CuInSe$_2$ (Pmn2$_1$), (100) slab, 8.3 Å thick film by HSE -> theoretical band gap 1.23 eV; vs measured: bulk CuInSe2 (chalcopyrite, I-42d): band gap = 1.0 eV (direct)
NiCu (P$\bar{6}$m2), (11$\bar{2}$0) slab, 7.4 Å thick film by GGA-PBEsol -> near-Fermi-level density of states (DOS, window half-width ≈ 0.2 eV) 1.263 states/eV per atom
Si$_5$CGe$_4$ (R3m), (11$\bar{2}$0) slab, 7.5 Å thick film by GGA-PBEsol -> surface energy σ 0.87 J m-2
BiSbSe$_2$Te (R3m), freestanding sheet, 1 ML by PBEsol+D3(BJ) -> theoretical lowest direct band-gap energy E$_{dir}$ 1.195 eV; vs measured: bulk BiSbSe2Te (tetradymite solid solution, R-3m): band gap = 0.3 eV (77 K, scanning tunneling spectroscopy)
In5GaAs6 (Cm) by GGA-PBE -> cell parameter a 7.489 angstrom, lattice parameter b 12.98 angstrom, cell length c 7.491 angstrom, density ρ 5.290 g/cm3, mean NN distance 2.600 angstrom, β (conventional cell) 109.4 deg
Ni$_3$Sn$_2$Sb$_2$ (C2/m), (001) slab, 5.1 Å thick film by PET-OMat-S (machine-learned potential) -> surface energy σ 0.62 J m-2
ZrN (I4/mmm) by DFT-LDA -> near-Fermi-level density of states (DOS, window half-width ≈ 0.4 eV) 0.328 states/eV per atom
LaScAlGaO6 (R3) by r²SCAN -> mean atomic volume 10.9 Å^3/atom
Ta$_6$InSn (Pm$\bar{3}$), neutral In monovacancy (VIn), 32-atom cell, chemical potentials of the pure elements by PET-MAD-S 1.6 (machine-learned potential) -> formation energy 3.82 eV
BaMgSi (P4/nmm), (100) slab, 6.9 Å thick film by GGA-PBEsol -> WF 3.21 eV
MnZnO2 (P1), neutral Zn vacancy (site 1 of 2), 32-atom cell by HSE -> theoretical largest spacing between adjacent energy levels near the Fermi level 1.243 eV, theoretical HOMO-LUMO gap 1.243 eV, net spin magnetic moment per cell 2 μ_B, maximum site-projected spin moment 4.024 μ_B
ordered Mg$_{0.5}$Cd$_{0.5}$S (R3m), (11$\bar{2}$0) slab, 4.1 Å thick film by r²SCAN -> valence band maximum below the vacuum level 6.66 eV